First-principles data

| formula | space group | system | functional | remark | result | experiment |
|---|---|---|---|---|---|---|
| trigonal lead zinc selenide (PbZnSe2) | #156 | - | DFT-PBE | - | mean atomic volume 30.8 Å^3/atom | - |
| GeSi3O8 | C2/m | +2% biaxial strain in the (100) plane | DFT-PBEsol | - | distance from oxygen to the furthest atom in its first coordination sphere 1.906 Å; out-of-plane strain ε⊥ for the (100) orientation -1.817 % | - |
| Hf2S4Se2Zr | - | 2D sheet, uniaxial strain εxx = +0.8%, x ∥ shortest lattice vector | DFT-PBEsol | - | elastic strain energy 0.549 meV/atom; uniaxial stress (tension positive) 0.599 N/m | - |
| rhombohedral iron nickel oxide (FeNi5O8) | #166 | - | PBE+U | - | mean atomic volume 10.4 Å^3/atom | - |
| clinopyroxene magnesium metagermanate | - | +4.5% [001] uniaxial strain | DFT-PBE | - | average transverse strain -0.925 % | - |
| Cl2N2SbV | - | 2D sheet, -0.8% in-plane biaxial strain | DFT-PBE | - | WF 5.64 eV | - |
| S3Se4TeZr4 | - | 2D sheet | DFT-PBEsol | - | length of lattice vector a 7.437 Å; average nearest-neighbor distance ⟨dNN⟩ 2.613 Å; geometric thickness (center to center of the outermost atoms) 3.514 Å | - |
| orthorhombic intermetallic Ni3Au2Cd3 | #47 | -0.8% (001) biaxial strain | PET-OMAD-S (machine-learned potential) | without LO-TO splitting | maximum zone-center phonon frequency (no LO-TO splitting) 209 cm-1 | - |
| Co3Pt2Ni3 | P4mm | - | DFT (LDA) | - | mean atomic volume 11.3 Å^3/atom | - |
| MgZnO2 | R-3m | +1% biaxial strain in the (0001) plane | HSE06@PBE | - | computed lowest direct band-gap energy E_dir 4.409 eV | MgZnO2 (alloy, P63mc): band gap = 4.5 eV (film) |
| monoclinic Pb6S3SeTe2 | #12 | +0.5% (100) biaxial strain | DFT-PBE | - | elastic strain energy 0.414 meV/atom; average in-plane normal stress (+ tensile, − compressive) 0.436 GPa | - |
| monoclinic AlAs4BGa2 | #6 | under an applied pressure of 6 GPa | PET-OMat-S (machine-learned potential) | - | mean atomic volume 19.6 Å^3/atom | - |